K2TcOF4 (P4/mmm) by r2SCAN => largest atomic moment 1.67 μB, magnetisation 0.26 T
tetragonal Mg3 Pt4 Zn1 (P4/mmm) by r2SCAN => net moment 0.00 μB per atom
NaC2O2 (Immm) by HSE06 => theoretical least direct gap 3.89 eV, density 2.02 g/cm³
triclinic F6 Rb1 Sn2 Tl1 (P1) by r²SCAN+rVV10 => net moment 0.00 μB per atom
rhombohedral Cl6 Cs1 V1 (R-3m), gap: HSE06, wavelength: 577, thickness: 500 by r²SCAN+rVV10 => theoretical Kane energy of the transition across the least direct gap 0.00 eV
Ag3AsS4 (Pmn21) by r²SCAN+rVV10 => shear modulus 13.5 GPa, Young's modulus 37 GPa
monoclinic C2 Mo1 Se2 Ti3 (P21/m) by PBE => net moment 0.00 μB per atom
Zr2RhIn8 (P4/mmm) by r2SCAN => volume 21.9 Å³ per atom
rutile-type MnF2 by r²SCAN+U => density 3.89 g/cm³, energy above competing phases -333 meV/atom [observed: density = 3.98 g/cm³ (given as specific gravity)]
CaVF5 (C2/c) by PBE => density 2.95 g/cm³, energy above competing phases -1 meV/atom, cohesive energy 5.19 eV/atom
monoclinic B2 Be1 O4 (C2/c) by a learned potential, which relaxed it where DFT didn't => volume, as a learned potential alone relaxes it 9.19 Å³ per atom, formation energy, as a learned potential alone relaxes it -2.801 eV per atom, energy above rivals, as a learned potential alone relaxes it 29 meV per atom
monoclinic (CH3OCl)(HCl) (P21) by r²SCAN+D4 => volume 13.6 Å³ per atom
tetragonal Be1 Ga2 Mn4 Ti1 (I41/amd) by r2SCAN => net moment 1.39 μB per atom
tetragonal Mn1 N2 Sr1 (I-42d) by r2SCAN => volume 14.1 Å³ per atom
cubic Ag4 Mn3 O8 (P4332) by r²SCAN+U => volume 12.3 Å³ per atom
tetragonal Cs1 Ni2 S2 (I4/mmm) by r2SCAN => density 5.04 g/cm³, energy above competing phases 79 meV/atom, cohesive energy 3.91 eV/atom, states at Fermi level 0.72 per eV per atom
SbTeI (P63mc) by G0W0 with spin-orbit coupling => theoretical band gap 0.86 eV [observed: SbTeI (phase not stated): optical gap = 1.25 eV (along c, light polarised E parallel to c)]
CaCd(CO3)2 (R32) by DD-RSH-CAM with spin-orbit coupling => theoretical band gap 7.91 eV
monoclinic Be1 Cl1 H1 (P21/c) by r²SCAN+rVV10 => net moment 0.00 μB per atom
ZnFeGaO4 (Imma) by r²SCAN+U => largest atomic moment 4.02 μB, magnetisation 0.00 T, lead of parallel spins over the best other order -11 meV per magnetic atom
trigonal Bi1 Gd1 O3 (P3m1) by r2SCAN => volume 14.9 Å³ per atom
tetragonal F2 K1 (P4/mmm) by PBE => theoretical band gap 1.29 eV
cubic perovskite AgNiF3, start: HSE06 by G₀W₀@HSE06 => band gap by G0W0 from HSE06 5.01 eV, least direct gap within one spin by G0W0 from HSE06 5.06 eV, splitting of the conduction edge between the spins by G0W0 from HSE06 0.00 eV, splitting of the valence edge between the spins by G0W0 from HSE06 0.00 eV
tetragonal Ba1 Cu1 Mn1 P2 (P42/mmc) by r2SCAN => energy of formation -0.85 eV per atom
LiPt6B (R-3) by r2SCAN => shear modulus 32 GPa, Young's modulus 92 GPa
LuHfNbO6 (Cm) by r2SCAN => net moment 0.00 μB per atom
KCoAs (P4/nmm) by r²SCAN+rVV10 => net moment 0.00 μB per atom
orthorhombic Cs1 F6 Ga1 Hg1 (Pmmm) by HSE06 => theoretical least direct gap 5.22 eV
cubic Be1 F4 K2 (F-43m) by HSE06 => volume 15.3 Å³ per atom [observed: Be1 F4 K2 (Pnma): volume = 14.41 Å³/atom (diffraction)]
monoclinic Cr5 Cs1 S4 Te4 (C2/m) by PBE => net moment 0.21 μB per atom
monoclinic In3 S5 Tl1 (C2/m) by r²SCAN+rVV10 => net moment 0.00 μB per atom
cubic Al1 Fe2 Si1 (Fm-3m) by r2SCAN => density 6.48 g/cm³, energy above competing phases 33 meV/atom, cohesive energy 4.64 eV/atom, states at Fermi level 0.63 per eV per atom